rhombohedral AuBiS$_2$ (R-3m), -0.75% biaxial strain in the (0001) plane | N12 | volume: 28.0 Å³ per atom
tetragonal double perovskite Sr$_2$GaSbO$_6$ | mBEEF | volume: 12.4 Å³ per atom
tetragonal RuRh$_2$Zn (I-4m2) | PBEsol | volume: 13.4 Å³ per atom
ScS2 (C2/m) | PBEsol | volume: 18.9 Å³ per atom
Mg2STe (R3m) | r2SCAN | volume: 27.8 Å³ per atom
tetragonal Pb$_6$CdSe$_7$ (I4/mmm), -0.5% biaxial strain in the (110) plane | GFN1-xTB (tight binding) | volume: 25.8 Å³ per atom
L12 CrPd$_3$ (Pm-3m) | MS0 | volume: 14.4 Å³ per atom
orthorhombic TiCr$_3$ (Immm) | TM | volume: 12.3 Å³ per atom
PtSi (Pm-3m) | LAK | volume: 14.6 Å³ per atom [experiment: PtSi (Pnma): volume = 14.95 Å³/atom (diffraction)]
orthorhombic Cs$_2$PdSe$_2$ (Immm) | HSE06 | volume: 32.8 Å³ per atom
monoclinic Rb$_3$NaAuICl$_2$ (Pm) | r2SCAN | volume: 37.1 Å³ per atom
orthorhombic BaCaZnAg (Amm2) | PET-OMAD-S (machine-learned potential) | volume: 30.1 Å³ per atom
N4IBr3Cl4 (P-1) | rVV10 | volume: 27.6 Å³ per atom
trigonal MgCdSSe (P3m1), -0.5% biaxial strain in the (0001) plane | PET-OMAD-S (machine-learned potential) | volume: 25.2 Å³ per atom
monoclinic Ca$_2$MgB$_2$O$_6$ (C2/m) | PET-OMat-S (machine-learned potential) | volume: 10.7 Å³ per atom
orthorhombic calcium orthostannate (Ca$_2$SnO$_4$) (Pbam), at 6 GPa | r2SCAN | volume: 12.5 Å³ per atom [experiment: Ca2SnO4 (Pbam) at ambient pressure: volume = 13.02 Å³/atom (diffraction)]
tetragonal MgTiZn (P4/nmm) | MACE-MPA-0 (machine-learned potential) (remark: doubtful: it relaxed to a cell whose proportions differ from the given one's by over 8%) | volume: 17.6 Å³ per atom
BPO4 (F-43m) | MS0 | volume: 13.1 Å³ per atom [experiment: BPO4 (P3121): volume = 9.48 Å³/atom (diffraction)]
trigonal Zr$_3$Ta$_2$AlC$_2$ (P3m1) | SCAN | volume: 16.4 Å³ per atom
orthorhombic V$_5$Ru (Cmmm), -1.5% biaxial strain in the (100) plane | r2SCAN | volume: 13.0 Å³ per atom
L12 Ni$_3$Fe | optB88-vdW | volume: 11.0 Å³ per atom [experiment: volume = 11.14 Å³/atom (diffraction)]
SrRhO6I (P312) | SevenNet-l3i5 (machine-learned potential) | volume: 14.6 Å³ per atom
tetragonal HgZn$_3$S$_4$ (P-4m2) | Stillinger-Weber (force field) | volume: 21.0 Å³ per atom
cubic Li$_3$SH (Pm-3m) | LDA | volume: 10.5 Å³ per atom
rhombohedral CsCl$_3$ (R-3m) | HSE06 | volume: 34.1 Å³ per atom
tetragonal TiVW (I4mm) | r2SCAN+rVV10 | volume: 15.2 Å³ per atom
monoclinic Na$_6$Ga$_2$As$_3$P (Cm) | LDA (remark: doubtful: it relaxed to a cell whose proportions differ from the given one's by over 8%) | volume: 22.2 Å³ per atom
monoclinic Ba$_2$Mn$_2$Ni$_2$Sb$_3$As (C2) | HSE06 (remark: doubtful) | volume: 25.4 Å³ per atom
monoclinic copper aluminum disulfide (CuAlS$_2$) (Pm), at 0.5 GPa | HSE06+D3(BJ) | volume: 17.0 Å³ per atom [experiment: CuAlS2 (I-42d) at ambient pressure: volume = 18.57 Å³/atom (diffraction)]
orthorhombic AuAlS$_2$ (Ibam) | r2SCAN+D3(BJ) | volume: 21.2 Å³ per atom
triclinic Al$_3$GaO$_4$ (P1), -2.4% uniaxial strain along [001] | PBEsol | volume: 14.7 Å³ per atom
tetragonal LaIr$_2$B$_2$N (I4/mmm), -0.8% uniaxial strain along [001] | SCAN+rVV10 | volume: 12.5 Å³ per atom